DFT results

silver tetrathioarsenate (Ag3AsS4) (space group Pmn2_1) by r²SCAN -> volume 23 Å³ per atom; vs observed: volume = 22.33 Å³/atom (diffraction)